First-principles data

lanthanum aluminum germanide (space group I4₁md, tetragonal) by MACE-MPA-0 (machine-learned potential) => mean atomic volume 23.6 A^3/atom [lab value: volume 23.23 Å³/atom (diffraction)]
W4S3Se3Te2 (space group P3m1), Sb substituting for Te (site 1 of 2), 1 in 6 by vdW-DF-cx (remark: doubtful) => cell spin magnetic moment 0.489 μ_B, largest on-site spin moment 0.090 μ_B
zinc-blende GaAs (space group F-43m) by SevenNet-l3i5 (machine-learned potential) => formation energy -0.35 eV/atom [lab value: formation enthalpy -71 kJ/mol, or -0.368 eV/atom (298 K)]
HfGa2-type TiAl₂ by DFT (LDA) => average DOS within approximately ±0.4 eV of the Fermi level 0.447 states/eV per atom
B1 indium nitride, (001) slab, 4.7 Å film by DFT (LDA) => average DOS within approximately ±0.2 eV of the Fermi level 0.095 states/eV per atom
Cd₂SSe (space group P3m1, trigonal), (112̄0) slab, 8.6 Å film by HSE06+D3(BJ) => calculated minimum direct band gap 2.616 eV
CrMoCN (space group P3m1) by DFT-PBE (remark: doubtful) => c13 185.5 GPa, c33 808.2 GPa, c44 258.6 GPa, polycrystalline Poisson's ratio ν (Hill average) 0.227, aggregate compressional wave velocity VP 9.088 km/s, polycrystalline transverse sound velocity 5.404 km/s
rock-salt hafnium nitride (space group Fm3̄m, cubic), neutral N monovacancy (V_N), 32-atom cell, N-rich by PET-OMAD-S (machine-learned potential) => ΔEf 3.25 eV
CdI2-type tin diselenide, isolated sheet, 2 layers by HSE03 => electron affinity χ 5.24 eV [lab value: SnSe2 (P-3m1): electron affinity 5.18 eV (n-type)]
Cd₃HgSTe₂Se (space group Cm, monoclinic), neutral Se monovacancy (V_Se), 32-atom cell, from the pure elements by DFT-PBEsol => ΔEf 2.01 eV
cadmium metastannate (space group C2/m, monoclinic), neutral antisite Sn on the Cd sublattice (Sn_Cd), 30-atom cell, from the pure elements by DFT-PBE => ΔEf -0.09 eV
beta-AlGaO₃ (space group C2/m, monoclinic), Zn dopant on an Al site (Zn_Al), 25% Zn by DFT-PBEsol => cell spin magnetic moment 1 μ_B, largest on-site spin moment 0.217 μ_B